First-principles data

HSE06@PBE predicts that trigonal ordered Ga₀.₅Al₀.₅N [P3m1] (+1.5% biaxial strain in the (0001) plane) has a theoretical E_g^dir of 3.809 eV. When BP (F-43m) is measured, the smallest direct gap is 4.25 eV (film, photo- and electroreflectance). GW (G0W0@PBE) gives wurtzite BP (-3% uniaxial strain along [11-20]) a theoretical E_g^dir of 3.168 eV. When unstrained Y2O3 (Ia-3) is measured, the band gap is 5.6 eV (approximate). DFT (PBE) gives tetragonal Y₂O₃ [P-42₁c] (on the lattice of Bi2O3) a theoretical E_g^dir of 3.184 eV. DFT (PBEsol) gives cryolite-type Na3LuF6 [P21/c] a theoretical E_g^dir of 5.504 eV. HSE06@PBE predicts that trigonal Al₃B₅N₆P₂ [P3m1] has a theoretical E_g^dir of 0.556 eV. DFT (PBE) predicts that Li6NBr3 [I4/m] (-1.5% uniaxial strain along [100]) has a theoretical E_g^dir of 2.390 eV. As measured, unstrained AlAs (zincblende, F-43m) has a smallest direct gap of 3.03 eV (300 K, excitonic gap, photoluminescence). PBE0@PBE gives zincblende AlAs [F-43m] (+2.4% uniaxial strain along [001]) a theoretical E_g^dir of 3.056 eV. DFT (PBEsol) predicts that Ga2Al5As7 [C2] (+1.5% biaxial strain in the (100) plane) has a theoretical E_g^dir of 1.226 eV. HSE06@PBE predicts that monoclinic SnGe₂Si₃N₈ [Pm] (-1.2% biaxial strain in the (001) plane) has a theoretical E_g^dir of 3.988 eV. DFT (PBE) predicts that rhombohedral KRbSn₂O₃ [R-3m] has a theoretical E_g^dir of 0.915 eV. PBE0@PBE predicts that B2PSb [R3m] has a theoretical E_g^dir of 2.892 eV. As measured, PbSe (Fm-3m) has a smallest direct gap of 0.29 eV (rocksalt, 300 K, direct). rev-vdW-DF2 predicts that rock-salt PbSe [Fm-3m] has a theoretical E_g^dir of 0.346 eV. As measured, GaAs (F-43m) has a band gap of 1.43 eV (bulk). GW (G0W0@PBE) predicts that wurtzite GaAs [P6₃mc] has a theoretical E_g^dir of 0.577 eV. When unstrained GeS0.5Se0.5 (alloy, Pnma) is measured, the smallest direct gap is 1.38 eV (polarised absorption and photoreflectance). GW (G0W0@PBE) predicts that monoclinic ordered GeS₀.₅Se₀.₅ [P2₁/m] (-2.4% uniaxial strain along [100], other dimensions held) has a theoretical E_g^dir of 1.273 eV. DFT (PBEsol) gives cubic perovskite CsSnI₃ (remark: doubtful: the gap is so narrow that the bands may be crossed or inverted) a theoretical E_g^dir of 0.143 eV. GW (G0W0@PBE) predicts that orthorhombic LiScBr₄ [Cmmm] has a theoretical E_g^dir of 4.565 eV. DFT-LDA predicts that trigonal MoSnSi [P3₂12] (-1% biaxial strain in the (0001) plane) (remark: doubtful: the gap is so narrow that the bands may be crossed or inverted) has a theoretical E_g^dir of 0.417 eV. PBE+D3 gives tetragonal NaBiF₂Br₂ [P4mm] (on the lattice of NaBiF2Cl2) a theoretical E_g^dir of 1.900 eV. Experimentally, CdTe (cubic, F-43m) at ambient pressure has a band gap of 1.45 eV. DFT (PBEsol) predicts that zinc-blende CdTe [F-43m] (at 4 GPa) has a theoretical E_g^dir of 0.885 eV. DFT-LDA gives In4TeSeS2 [Pm] (-1.5% biaxial strain in the (001) plane) (remark: doubtful: the gap is so narrow that the bands may be crossed or inverted) a theoretical E_g^dir of 1.110 eV. PBE0@PBE predicts that a 2D slab of Sb₂S₃ (+1.5% biaxial strain in its plane) has a theoretical E_g^dir of 2.601 eV. HSE06@PBE gives berlinite AlPO4 [P3221] (+2.25% shear strain between [0001] and [11-20]) a theoretical E_g^dir of 7.559 eV. In experiments on SiO2 (P42/mnm), the optical gap is 8.75 eV (single crystal, 290 K, optical absorption threshold). HSE06@PBE gives cubic SiO₂ [P2₁3] a theoretical E_g^dir of 7.500 eV. In experiments on Ta2O5 (Amm2), the band gap is 4.0 eV (powder, diffuse reflectance). DFT (PBE) gives Ta2O5 [Cmmm] a theoretical E_g^dir of 2.977 eV.